DFT results

| compound | space group | case | method | remark | result | experiment |
|---|---|---|---|---|---|---|
| CsCl-type nickel monoaluminide | - | at a pressure of 7.5 GPa | PET-OMAD-S (machine-learned potential) | - | longitudinal speed of sound in a polycrystal 6.734 km/s; transverse speed of sound in a polycrystal 3.390 km/s; elastic Debye temperature 505.3 K | - |
| Ni2YSi2 | I4/mmm, no. 139 | - | PBEsol | - | resistivity from phonons at 300 K (in the basal plane) 21.15 μΩ cm; resistivity from phonons at 300 K (along c) 11.66 μΩ cm; electron-phonon coupling constant λ 0.410; electrons' mean free path at 300 K 7.152 nm | - |
| HfSiC2 | R3m, no. 160 | (0001) in-plane biaxial strain of -2.4% | PBE | doubtful | hole mass (harmonic mean over directions) 1.150 m_e | - |
| Sn3PbTe4 | Pm-3m | - | PBEsol | - | energy of formation -0.3 eV per atom | - |
| LiBC (lithium borocarbide) | P63/mmc, no. 194 | at a pressure of 3 GPa | PW91 | - | volume 8 Å³ per atom | - |
| SnZrO4 | I41/amd, no. 141 | - | PBEsol | - | calculated band gap 2.5 eV | - |
| delafossite copper aluminum oxide | R-3m, no. 166 | at a pressure of 6 GPa | PET-OMAD-S (machine-learned potential) | - | bulk modulus 204 GPa | CuAlO2 (R-3m): bulk modulus 200 GPa (high-pressure X-ray diffraction) |
| c-boron nitride | - | (111) biaxial strain, ε_∥ = +2%, ε_⊥ = 0 | LDA | - | mean electron mass 0.39 electron masses | - |
| face-centered cubic iridium | - | - | PBE | - | volume 15 Å³ per atom | volume 14.15 Å³/atom (diffraction) |
| IrCu3 | Pm-3m, no. 221 | - | PBEsol | - | bulk modulus 223 GPa | - |
| AlGaIn2As4 | P-42m, no. 111 | - | LDA | - | volume 25 Å³ per atom | - |
| cubic boron arsenide | F-43m, no. 216 | (001) in-plane biaxial strain of +1.5% | PBEsol | - | density 5.119 g/cm³; mean distance to the nearest neighbour 2.083 Å; shortest distance from As to its first shell of neighbours 2.083 Å; longest distance from As to its first shell of neighbours 2.083 Å; strain normal to the (001) plane -0.796 % | unstrained BAs (zincblende, F-43m): density 5.22 g/cm³ (300 K) |